Simulation summary

[SG4] ordered In0.5Ga0.5BiO4 (P-1): mean atomic volume = 13 Å3/atom
[BEEF-vdW] intermetallic MoNbCu3Al3 (P4mm): mean atomic volume = 15 Å3/atom
[hybrid DFT (HSE06)] Li3AlP2 (Ibam): mean atomic volume = 16 Å3/atom
[DFT (r2SCAN)] CaSb2TiO6 (R3): mean atomic volume = 15 Å3/atom
[DFT-PBEsol] rubidium sodium calcium fluoride (Rb2NaCaF6) (Fm-3m), 12 GPa: mean atomic volume = 14 Å3/atom
[DFT-PBEsol] ordered In0.5Ga0.5P0.5Sb0.5 (Pmm2): mean atomic volume = 27 Å3/atom
[DFT (LDA)] TiSiC2 (R3m): mean atomic volume = 11 Å3/atom
[MACE-MPA-0 (machine-learned potential)] magnesium copper silicide (Mg2Cu3Si) (R-3m): mean atomic volume = 14 Å3/atom
[HSE06+D3(BJ)] LuH2I (R-3m): mean atomic volume = 16 Å3/atom
[PET-OMat-S (machine-learned potential)] intermetallic PdPt2Bi2 (R-3m): mean atomic volume = 22 Å3/atom
[PET-OMat-S+D3(BJ) (machine-learned potential)] zincblende zinc sulfide (F-43m): mean atomic volume = 19 Å3/atom [expt.: volume = 20.51 Å³/atom (diffraction)]
[CHGNet 0.3.0 (machine-learned potential)] wurtzite CdTe (P63mc), -1% uniaxial strain along [0001]: mean atomic volume = 36 Å3/atom [expt.: unstrained CdTe (F-43m): volume = 34.01 Å³/atom (diffraction)]
[HSE06+D3(BJ)] Zr3Se4Te2 (P-3m1): mean atomic volume = 25 Å3/atom
[hybrid DFT (HSE06)] MnFe2 (Cmcm): mean atomic volume = 10 Å3/atom
[optPBE-vdW] intermetallic TaPd (P4/nmm): mean atomic volume = 17 Å3/atom
[DFT (r2SCAN)] KNaMg2As2 (P4mm): mean atomic volume = 25 Å3/atom